Simulation summary

hexagonal iron (Fe) (space group P6/mmm, hexagonal), (101̄0) surface plane, 7.8 Å thick by PBEsol (remark: doubtful) -> mean NN distance 2.300 Å, film thickness measured between the outermost atomic centers 6.545 Å, shortest interatomic distance 2.213 Å
trigonal PbSrTe₂ (space group P3̄1m, trigonal) by SevenNet-l3i5 (machine-learned potential) -> VRH shear modulus G 15.04 GPa, polycrystalline Young's modulus (Hill) 38.53 GPa, mixing enthalpy with respect to P63/mmc SrTe and P63/mmc PbTe 2.201 meV/atom, ν_VRH 0.281, longitudinal acoustic velocity (polycrystalline average) 2.839 km s⁻¹, polycrystalline shear wave velocity 1.567 km s⁻¹
hexagonal Fe₃GaGe₂ (space group P6/mmm, hexagonal), neutral v(Fe), calculated in a cell of 36 atoms by r2SCAN -> mean radial displacement of the defect's first coordination shell (positive outward) -0.041 Å, largest displacement magnitude among host-lattice atoms 0.074 Å
Sn3Pt2S10 (space group C2/m) by HSE06+D3(BJ) -> computed largest eigenvalue gap in the neighborhood of the Fermi level 2.112 eV, computed energy separation between the highest filled and lowest empty states 2.112 eV
hexagonal HfRh₆Si₄ (space group P6̄m2, hexagonal) by rVV10 -> electronic DOS in a window of about ±0.4 eV centered on the Fermi energy 0.413 states/eV per atom
hcp Ca (space group P63/mmc) by r2SCAN -> atomic volume 43.4 Å^3/atom; vs lab value: Ca (Fm-3m): volume = 43.93 Å³/atom (298 K, diffraction)
tetragonal CuNbRu (space group I4mm, tetragonal) by PBEsol+DMFT -> computed band gap 0.00 eV
orthorhombic AgIn₂SbTe₂ (space group Cmc2₁, orthorhombic) by MS1 (remark: doubtful: it includes the strain energy of another functional's geometry) -> ΔEf -0.17 eV/atom